Calculated properties

Compound & Symmetry & System & Method & Remark & Result & experimental value \\
\hline
Ni₇Ge & Fm-3m, #225 & (111)-oriented surface & r²SCAN & - & surface energy per unit area 1.88 J m⁻² & - \\
Ta₂Mo₂C₃ & R-3m, #166 & - & r²SCAN & - & volumetric mass density 11.86 g/cm³; energy relative to the most stable decomposition products 18 meV atom⁻¹; cohesive energy (E_coh) 7.58 eV/atom; N(E_F) 0.30 per eV per atom & - \\
Mg₂OS & Pmmn, #59 & - & Kwant, on bands from HSE06 with spin-orbit coupling & or less & peak forward tunneling current density -6 log₁₀ of A/cm²; tunnelling current at a reverse bias of 0.3 V -6 log₁₀ of A/cm² & - \\
YPtSb & F-43m & - & r²SCAN & without LO-TO splitting & maximum zone-center phonon frequency (no LO-TO splitting) 184 1/cm & - \\
CaPdBi2 & P4/nmm & - & Meep, on r2SCAN & - & contrast of the reticle's dense line/space pattern 95.8 %; best focus (BF) difference between two pitches on the photomask 7.8 nm & - \\
Al6C3N2 & R-3m & (0001) surface & r²SCAN & - & ionization energy 4.80 eV & - \\
Cr₂C & P-31m, #162 & - & r²SCAN & - & plasmonic figure of merit −ε′/ε″ at 633 nm 0.00; reflectivity R(λ = 633 nm) 58 %; mean imaginary relative permittivity ε″ due to interband transitions in the 800–2500 nm range 37.5; mean absorption cross section per unit volume of a small sphere in water at wavelengths from 700 to 1350 nm 3.1 μm² per μm³; mean absorption cross section per unit volume of a small sphere in water at wavelengths from 400 to 700 nm 10.9 μm² per μm³ & - \\
Ba₂HfTiO₆ & P4/mmm, #123 & - & r²SCAN & - & net spin moment 0.00 μB per atom & - \\
YBi₃O₆ & R-3, #148 & - & r²SCAN & - & mean atomic volume 17.3 Å^3/atom & - \\
YSc₃S₆ & P2₁/m, #11 & - & a photodiode's simulation (drift-diffusion, with HSE06's gap and AMSET on r2SCAN's bands) & - & PD bandwidth 15.28 GHz; product of 3 dB bandwidth and QE 15.16 GHz; photocurrent density at saturation 3016.4 A/cm² & - \\
ZnV4(PO4)6 & P-1 & - & r2SCAN+U & - & phonon mean free path at 50% cumulative lattice thermal conductivity at 300 K (BTE, r2SCAN+U) 12.2 nm; four-phonon scattering fraction for heat-carrying modes at 300 K from the Boltzmann transport equation with r2SCAN+U 11.8 % & - \\
CaNiGe2 & Cmcm & - & phonons alone in r2SCAN, at 300 K & - & electron mean free path λ (300 K) 6.4 nm; resistivity due to electron-phonon scattering at 300 K 21.91 micro-ohm cm & - \\
PbTi₂O₆ & P-31m, #162 & - & HSE06 & - & mean atomic volume 11.3 Å^3/atom & - \\
CdCN₂ & R-3m, #166 & - & perturbation theory (r2SCAN) & - & high-frequency dielectric constant used as input to AMSET 4.1 & - \\
WZ InAs & - & - & HSE06+D3 & - & theoretical band-gap energy 0.65 eV & InAs (wurtzite, P63mc): band gap = 0.44 eV (nanostructure, 300 K, polarized photocurrent spectroscopy) \\
SiSeS & P21/c & - & vdW-DF-cx & - & theoretical band-gap energy 2.55 eV & - \\
ZrSeS & P3m1 & - & Pollmann-Büttner model on r2SCAN+rVV10, with the ions' screening & - & E_b (direct exciton, electronic + ionic screening) 0.0142 eV; phonon-screened direct exciton radius 19.8 Å & - \\
KNdO2 & R-3m & - & r2SCANh & - & static dielectric constant κ 15.4 & - \\
NaMn2(PO4)(P2O7) & C2/c & temperature: 300 & Boltzmann equation in r2SCAN & - & r2SCAN BTE mode-averaged phonon linewidth normalized by frequency at 300 K 4.75 %; wave-like tunneling fraction of the lattice thermal conductivity at 300 K from the Boltzmann transport equation with r2SCAN 38.58 % & - \\
LaRhBi₂ & P4/nmm, #129 & (100)-oriented surface & r2SCAN+rVV10 & - & work function Φ 3.64 eV & - \\
hexagonal perovskite Ba₅Nb₄O₁₅ & - & gap: own, wavelength: 589, thickness: 500 & r2SCAN with independent particles and r2SCANh's gap, at 589 nm & - & sub-direct-gap refractive index n(589 nm) 2.20; birefringence at 589 nm (if below the direct band gap) 0.109 & - \\
K₆CoSe₄ & P6₃mc, #186 & - & r2SCAN with the gap of HSE06, with independent particles & - & thin-film extinction coefficient (k) at λ = 193 nm 1.00; film RI at 193 nm 1.89 & - \\
Sr3BiO & Pm-3m & - & r2SCAN+rVV10 & - & net spin moment 0.00 μB per atom & - \\
Na₅Bi₂ & Ibam, #72 & - & r²SCAN & the magnetic order is undecided & max. atomic moment 0.14 μB; saturation magnetisation μ_0M_s 0.00 T; unsigned degree of spin polarisation at E_F 0.00 %; energy gain of the FM state over the most stable alternative spin configuration -3 meV per magnetic atom & - \\